NbOsB2 in Amm2, #38 / r²SCAN / volume: 10.6 Å³ per atom
ScPO4 in I41/a / r²SCAN / volume: 9.6 Å³ per atom [experiment: ScPO4 (I41/amd): volume = 10.43 Å³/atom (diffraction)]
CsPd2AuTe4 in Cmmm / GGA-PBE / volume: 39.6 Å³ per atom
RbTaO3 in Amm2, #38 / r²SCAN / volume: 13.3 Å³ per atom [experiment: RbTaO3 (C2/m): volume = 16.53 Å³/atom (diffraction)]
SbOF3 in P4_2/mnm, #136 / r2SCAN+D4 / volume: 13.3 Å³ per atom
PdBe5 in P6_3mc, #186 / r²SCAN / volume: 8.9 Å³ per atom
YAgBi2 in P4/nmm / r²SCAN / volume: 26.4 Å³ per atom
YOBr3 in Cmc2_1, #36 / r2SCAN+rVV10 / volume: 26.7 Å³ per atom